DFT results

Crystal	Symmetry	System	Method	Result	experiment
BaMgSbH	P3m1	-	HSE06	theoretical bandgap energy 2.27 eV	-
In2GaAsSb2	P-4m2	at 6 GPa	PET-MAD-S 1.6 (machine-learned potential)	V/N 27.8 Å^3/atom	-
Rb2Li2CaZnSe4	C222	-	PET-OMat-S+D3(BJ) (machine-learned potential)	V/N 26.5 Å^3/atom	-
Ru3Zn	Pmmm	-	r2SCAN+SOC	electronic density of states near the Fermi level (within about 0.2 eV) 0.913 states/eV per atom; average band velocity magnitude at EF 4.090 10⁵ m/s	-
BeZn5O6	P31m	-	mBJ	average electron effective mass 0.37 m0	-
Mg2HgZnS4	P3m1	-	PBEsol	V/N 22.4 Å^3/atom	-
AuCuIn2Te4	I-42m	-	r²SCAN	V/N 31.8 Å^3/atom	-
iron monoboride (FeB)	Cmcm	-	vdW-DF2	V/N 8.4 Å^3/atom	FeB (Pnma): volume = 8.23 Å³/atom (300 K, diffraction)